According to PBE+rVV10L, a 2D form of brucite MgH₂O₂ [P3̄m1] (2 layers) has an electron affinity (EA) of 1.16 eV. At the PBEsol level, the (111) surface of L12 TiPt3 [Pm-3m] (6.8 Å film) shows a work function Φ of 5.28 eV. Experimentally, the (111) surface of TiPt3 (Pm-3m) has a work function of 5.02 eV (single crystal, (111) face, ultraviolet photoelectron spectroscopy).